According to r²SCAN, Ti2PtCuAl2 (P-6m2) has a cell parameter a of 4.346 angstrom, a unit-cell parameter c of 5.482 angstrom, a density ρ of 7.561 g/cm^3, a mean nearest-neighbour (NN) spacing of 2.583 angstrom, a min. Al–1NN distance of 2.509 angstrom and a maximum first-shell bond length around aluminum of 2.861 angstrom.

According to rVV10, C6H6BrNO (P21) (remark: doubtful) has a cell parameter a of 3.889 angstrom.

At the r²SCAN level, TiTaNbMo6 (P312) (-0.75% equibiaxial strain in (0001)) shows a cell parameter a of 7.680 angstrom, a unit-cell parameter c of 2.832 angstrom, a density ρ of 10.30 g/cm^3, a mean nearest-neighbour (NN) spacing of 2.709 angstrom, a min. Mo–1NN distance of 2.694 angstrom and a maximum first-shell bond length around molybdenum of 2.832 angstrom.

According to rVV10, C2H6Hg (P21/c) has a cell parameter a of 7.221 angstrom, a unit cell dimension b of 7.895 angstrom, a unit-cell parameter c of 7.550 angstrom, a density ρ of 4.013 g/cm^3, a mean nearest-neighbour (NN) spacing of 1.213 angstrom and an angle β between the conventional lattice vectors a and c of 117.5 degrees.

According to r²SCAN, ordered Hf0.125Zr0.875 (Immm) (+2.4% equibiaxial strain in (100)) has a cell parameter a of 3.104 angstrom, a unit cell dimension b of 10.16 angstrom, a unit-cell parameter c of 12.15 angstrom, a density ρ of 7.083 g/cm^3, a mean nearest-neighbour (NN) spacing of 3.016 angstrom and a min. Zr–1NN distance of 2.987 angstrom.

According to GGA-PBEsol, HfTi2C2 (P3m1) has a cell parameter a of 3.130 angstrom, a unit-cell parameter c of 15.42 angstrom, a density ρ of 7.573 g/cm^3 and a mean nearest-neighbour (NN) spacing of 2.131 angstrom.

According to r²SCAN, Ti2Ta2Nb2C3 (C2/m) (+1.5% biaxial strain in the (001) plane) has a cell parameter a of 11.07 angstrom, a unit cell dimension b of 3.177 angstrom, a unit-cell parameter c of 7.416 angstrom, a density ρ of 8.985 g/cm^3, a mean nearest-neighbour (NN) spacing of 2.144 angstrom and a min. Ta–1NN distance of 2.159 angstrom.

At the r²SCAN level, BaLa5S8 (I-4) shows a cell parameter a of 8.878 angstrom, a unit-cell parameter c of 8.815 angstrom, a density ρ of 5.202 g/cm^3 and a mean nearest-neighbour (NN) spacing of 2.939 angstrom.

According to r²SCAN, Hf2ZrGeO8 (Cmmm) has a cell parameter a of 6.680 angstrom, a unit cell dimension b of 6.686 angstrom, a unit-cell parameter c of 6.303 angstrom, a density ρ of 7.655 g/cm^3 and a mean nearest-neighbour (NN) spacing of 1.984 angstrom.

At the HSE06+D3 level, Zr2PtS6 (P-31m) (-1% biaxial strain in the (0001) plane) shows a cell parameter a of 6.094 angstrom, a unit-cell parameter c of 6.141 angstrom, a density ρ of 4.791 g/cm^3, a mean nearest-neighbour (NN) spacing of 2.442 angstrom, a min. Pt–1NN distance of 2.413 angstrom and a maximum first-shell bond length around platinum of 2.413 angstrom.

According to r²SCAN, BiO2 (bismuth dioxide) (I41/amd) has a cell parameter a of 4.250 angstrom, a unit-cell parameter c of 11.68 angstrom, a density ρ of 7.590 g/cm^3 and a mean nearest-neighbour (NN) spacing of 2.219 angstrom.

At the r²SCAN level, BaSrAgBi (F-43m) (-2% biaxial strain in the (111) plane) shows a cell parameter a of 8.176 angstrom, a density ρ of 6.591 g/cm^3, a mean nearest-neighbour (NN) spacing of 3.501 angstrom, a min. Sr–1NN distance of 3.487 angstrom, a maximum first-shell bond length around strontium of 3.699 angstrom and a perpendicular strain ε⊥ along the (111) normal of 1.896 %.

At the HSE level, InGa4P2As3 (Imm2) shows a cell parameter a of 4.001 angstrom, a unit cell dimension b of 20.09 angstrom, a unit-cell parameter c of 5.659 angstrom, a density ρ of 4.966 g/cm^3, a mean nearest-neighbour (NN) spacing of 2.420 angstrom and a min. As–1NN distance of 2.447 angstrom.

At the HSE level, CaSiF6 (R-3) (remark: doubtful: two programs disagree under PBEsol) shows a cell parameter a of 5.500 angstrom. When it is measured, a = 5.35, c = 13.583 Å (laboratory powder X-ray diffraction).

At the r²SCAN level, Au3AgSn3 (Cm) (-0.5% biaxial strain in the (100) plane) shows a cell parameter a of 13.32 angstrom, a unit cell dimension b of 4.343 angstrom, a unit-cell parameter c of 5.568 angstrom, a density ρ of 11.31 g/cm^3, a mean nearest-neighbour (NN) spacing of 2.781 angstrom and a min. Sn–1NN distance of 2.717 angstrom.

At the r²SCAN level, ordered Mo0.5W0.5Pt2 (C2/m) (+1.6% equibiaxial strain in (100)) shows a cell parameter a of 4.793 angstrom, a unit cell dimension b of 8.447 angstrom, a unit-cell parameter c of 4.907 angstrom, a density ρ of 18.92 g/cm^3, a mean nearest-neighbour (NN) spacing of 2.751 angstrom and a min. Pt–1NN distance of 2.741 angstrom.

According to r²SCAN, Zn2SiO4-V (Imma) (-1.2% biaxial strain in the (100) plane) has a cell parameter a of 5.807 angstrom, a unit cell dimension b of 11.38 angstrom, a unit-cell parameter c of 8.294 angstrom, a density ρ of 5.402 g/cm^3, a mean nearest-neighbour (NN) spacing of 1.787 angstrom and a min. Si–1NN distance of 1.634 angstrom. Experimentally, Zn2SiO4 (Imma) has a = 5.74, b = 11.507, c = 8.396 Å (diffraction, on the paper's own axes). Experimentally, unstrained Zn2SiO4 (beta (modified spinel), Imma) has a density of 5.34 g/cm³.

According to r²SCAN, Ru3Al2B2 (Cmmm) has a cell parameter a of 3.025 angstrom, a unit cell dimension b of 17.65 angstrom, a unit-cell parameter c of 2.917 angstrom, a density ρ of 8.080 g/cm^3 and a mean nearest-neighbour (NN) spacing of 2.242 angstrom.

According to HSE, MgScNO (Pbcm) (pressurized to 4.5 GPa) has a cell parameter a of 7.260 angstrom, a unit cell dimension b of 6.050 angstrom, a unit-cell parameter c of 4.356 angstrom, a density ρ of 3.446 g/cm^3, a mean nearest-neighbour (NN) spacing of 2.030 angstrom and a min. N–1NN distance of 2.067 angstrom.

At the GGA-PBEsol level, Li2MgZrSeS3 (Pm) shows a cell parameter a of 6.386 angstrom, a unit cell dimension b of 3.712 angstrom, a unit-cell parameter c of 6.429 angstrom, a density ρ of 3.512 g/cm^3, a mean nearest-neighbour (NN) spacing of 2.559 angstrom and an angle β between the conventional lattice vectors a and c of 109.1 degrees.

At the GGA-PBEsol level, GeTeF6 (R-3) shows a cell parameter a of 6.061 angstrom, a unit-cell parameter c of 14.85 angstrom, a density ρ of 3.315 g/cm^3, a mean nearest-neighbour (NN) spacing of 2.099 angstrom, a min. F–1NN distance of 2.085 angstrom and a maximum first-shell bond length around fluorine of 2.201 angstrom.

At the r2SCAN+rVV10 level, MoPt3S8 (C2/m) shows a cell parameter a of 21.84 angstrom, a unit cell dimension b of 3.487 angstrom, a unit-cell parameter c of 6.172 angstrom, a density ρ of 6.889 g/cm^3, a mean nearest-neighbour (NN) spacing of 2.395 angstrom and an angle β between the conventional lattice vectors a and c of 105.9 degrees.

According to GGA-PBEsol, PbRuO3 (Pnma) has a cell parameter a of 5.552 angstrom, a unit cell dimension b of 7.713 angstrom, a unit-cell parameter c of 5.640 angstrom, a density ρ of 9.798 g/cm^3, a mean nearest-neighbour (NN) spacing of 2.088 angstrom and a min. Pb–1NN distance of 2.486 angstrom.

According to GGA-PBEsol, ZrMoSi4C6 (Pmm2) has a cell parameter a of 3.152 angstrom, a unit cell dimension b of 3.174 angstrom, a unit-cell parameter c of 13.92 angstrom, a density ρ of 4.429 g/cm^3 and a mean nearest-neighbour (NN) spacing of 1.929 angstrom.

According to r²SCAN, Al2B6N5P3 (P3m1) (-2% uniaxial strain along [1-100]) has a cell parameter a of 2.913 angstrom, a unit-cell parameter c of 19.74 angstrom, a density ρ of 3.183 g/cm^3, a mean nearest-neighbour (NN) spacing of 1.695 angstrom, a min. B–1NN distance of 1.557 angstrom and a maximum first-shell bond length around boron of 1.967 angstrom.

According to r²SCAN, W7Co6 (R-3m) (+2.4% equibiaxial strain in (10-10)) has a cell parameter a of 4.728 angstrom, a unit-cell parameter c of 26.36 angstrom, a density ρ of 15.68 g/cm^3, a mean nearest-neighbour (NN) spacing of 2.480 angstrom, a min. Co–1NN distance of 2.321 angstrom and a maximum first-shell bond length around cobalt of 2.988 angstrom.

At the r²SCAN level, La4AuAg2In (R-3m) shows a cell parameter a of 5.431 angstrom, a unit-cell parameter c of 26.53 angstrom, a density ρ of 7.962 g/cm^3 and a mean nearest-neighbour (NN) spacing of 3.223 angstrom.

At the GGA-PBEsol level, TiNiSi-type MnCoGe shows a cell parameter a of 5.696 angstrom, a unit cell dimension b of 3.726 angstrom, a unit-cell parameter c of 6.987 angstrom, a density ρ of 8.355 g/cm^3, a mean nearest-neighbour (NN) spacing of 2.374 angstrom and a min. Co–1NN distance of 2.299 angstrom. Measurements on it find a = 5.966, b = 3.822, c = 7.059 Å (295 K, X-ray powder diffraction, on the paper's own axes).

At the HSE level, FePSe (P21/c) (-0.75% axial strain in the [001] direction) shows a cell parameter a of 5.648 angstrom, a unit cell dimension b of 5.685 angstrom, a unit-cell parameter c of 5.679 angstrom, a density ρ of 6.535 g/cm^3, a mean nearest-neighbour (NN) spacing of 2.267 angstrom and a min. P–1NN distance of 2.276 angstrom. When unstrained FePSe (arsenopyrite type, P21/c) is measured, the density is 6.2 g/cm³ (298 K, X-ray density).

According to GGA-PBEsol, Mn3Fe3Ga2 (Pmmm) has a cell parameter a of 3.355 angstrom, a unit cell dimension b of 3.696 angstrom, a unit-cell parameter c of 7.460 angstrom, a density ρ of 8.469 g/cm^3 and a mean nearest-neighbour (NN) spacing of 2.496 angstrom.

At the r²SCAN level, SnC (P21/m) (at 2.5 GPa) shows a cell parameter a of 4.605 angstrom, a unit cell dimension b of 3.110 angstrom, a unit-cell parameter c of 9.143 angstrom, a density ρ of 6.806 g/cm^3, a mean nearest-neighbour (NN) spacing of 1.857 angstrom and an average Sn-site bond length (first coordination sphere) of 2.260 angstrom.

At the r2SCAN+D3(BJ) level, C6H8O4 (P1) (pressurized to 4 GPa) (remark: doubtful: the cell's symmetry or starting geometry may have kept it from a lower structure) shows a cell parameter a of 4.172 angstrom, a unit cell dimension b of 4.192 angstrom, a unit-cell parameter c of 7.713 angstrom, a density ρ of 1.811 g/cm^3 and a change in cell volume of -15.16 %. As measured, C6H8O4 (P1) has a = 4.558, b = 4.747, c = 8.15 Å (293 K, X-ray diffraction, on the paper's own axes).